Computed values

Task: estimate the r2SCAN+rVV10 result for the strontium erbium telluride SrEr2Te4 (Pnma).
Answer: mean atomic volume 33.3 Å³/atom

Task: estimate the DFT (r2SCAN) result for defect chalcopyrite cadmium thiogallate.
Answer: mean atomic volume 22.8 Å³/atom
When it is measured, the volume is 22.37 Å³/atom (diffraction).

Task: estimate the DFT (r2SCAN) result for Nd4O7Se3Si2 (I4_1/amd).
Answer: mean atomic volume 16.6 Å³/atom

Q: What does DFT (r2SCAN) give for Ge3N4 (germanium(IV) nitride) (R3c)?
A: The mean atomic volume is 12.4 Å³/atom.

Q: What does DFT (r2SCAN) give for Ba2Sc6C3Te6 (P-31m)?
A: The mean atomic volume is 24.3 Å³/atom.

Q: What does DFT (r2SCAN) give for Ge4Lu7O20Tl (P1)?
A: The mean atomic volume is 13.8 Å³/atom.

Q: What does DFT (r2SCAN) give for the Y-Zn compound YZn2 (Fd-3m)?
A: The mean atomic volume is 18.8 Å³/atom.

Task: estimate the r2SCAN+rVV10 result for eulytine (bismuth orthosilicate).
Answer: mean atomic volume 14.1 Å³/atom
Experimentally, it has a volume of 14.38 Å³/atom (diffraction).

Q: What does HSEsol give for MgAg7BeIn23As16Se16 (P1)?
A: The mean atomic volume is 27.1 Å³/atom.

Q: What does r2SCAN+U give for the calcium silver molybdenum oxide CaAgMo2O8 (P1) (non-spin-polarized)?
A: The mean atomic volume is 13.5 Å³/atom.

Q: What does DFT-PBEsol give for CuIIn31P31 (R3m)?
A: The mean atomic volume is 25.4 Å³/atom.

Task: estimate the r2SCAN+U result for the nickel chromium oxide Ni3Cr2O6 (C2/m).
Answer: mean atomic volume 9.7 Å³/atom